Calculated properties

crystal & space group & system & theory & remark & result & experiment \\
\hline
nitrogen & C2/c, no. 15 & uniaxial strain ∥ [001]: +1% & revPBE0 & - & theoretical E$_g$^dir 10.54 eV & N2 (Pa-3): optical gap 8.5 eV (film, 6 K, VUV absorption) \\
AgBaSi$_3$ & I4mm, no. 107 & - & r2SCAN & - & ρλ along the c-axis 64.61 10⁻¹⁶ Ω m² & - \\
zinc hexafluorostannate & R$\bar{3}$, no. 148 & - & HSE06 & without LO-TO splitting & highest Γ-point phonon frequency 636 cm-1 & - \\
Hg$_5$SSe$_4$ & I$\bar{4}$, no. 82 & - & Stillinger-Weber (force field) & - & Hill shear modulus 19.76 GPa; Young's modulus E in the Hill approximation 52.90 GPa; c$_{11}$ 77.62 GPa; c$_{12}$ 41.37 GPa; c$_{13}$ 44.65 GPa; c$_{33}$ 74.35 GPa & - \\
ilmenite-type MnZnO$_3$ & - & - & HSE06 & - & largest on-site spin moment 2.760 μ_B & - \\
Au$_4$ScZr$_3$ & I4mm, no. 107 & - & r2SCAN & - & ΔE$_f$ -0.62 eV per atom & - \\
Ag$_7$Co & I4/mmm, no. 139 & - & MACE-MPA-0 (machine-learned potential) & not the ground state & bulk modulus B 89 GPa & - \\
Al$_4$GaInN$_3$P$_3$ & Cm, no. 8 & - & PET-MAD-S 1.6 (machine-learned potential) & - & bulk modulus B 119 GPa & - \\
Rh5Sn & Cmmm & - & HISS & - & V/N 14.3 Å³/atom & - \\
CdAgRbTe$_2$ & I$\bar{4}$m2, no. 119 & - & PET-MAD-S 1.6+D3(BJ) (machine-learned potential) & without LO-TO splitting & highest Γ-point phonon frequency 146 cm-1 & - \\
GePb$_2$Si$_2$C$_4$Sn & P1, no. 1 & uniaxial strain ∥ [001]: -0.5% & HSE06 & - & theoretical E$_g$^dir 1.341 eV; strain energy per atom 0.283 meV per atom; uniaxial tensile stress (negative in compression) -1.141 GPa & - \\
CuHg2ScSe4 & I-4 & - & SevenNet-l3i5 (machine-learned potential) & - & c$_{44}$ 16.54 GPa; ν (Hill average) 0.379; speed of sound (longitudinal, polycrystalline) 3.154 km/s; speed of sound (shear waves, polycrystal) 1.394 km/s; θ$_D$^el 154.6 K & - \\
In$_2$AlCo$_5$ & I4/mmm, no. 139 & - & MACE-MPA-0 (machine-learned potential) & - & V/N 13.4 Å³/atom & - \\
La2W4SiGe3C2 & I4mm & -0.8% uniaxial strain along [110] & LDA & - & near-Fermi-level density of states (DOS, window half-width ≈ 0.4 eV) 0.479 states/eV per atom & - \\
Sc2ZrIn & P4/mmm & -1% biaxial strain in the (001) plane & HSE06 & - & min. optical phonon freq. at Γ (imag. as negative) 110.5 cm-1 & - \\
Ir$_2$CaBP & I4mm, no. 107 & - & PET-OMat-S (machine-learned potential) & - & c$_{44}$ 60.20 GPa; ν (Hill average) 0.165; speed of sound (longitudinal, polycrystalline) 4.151 km/s; speed of sound (shear waves, polycrystal) 2.631 km/s; θ$_D$^el 344.4 K & - \\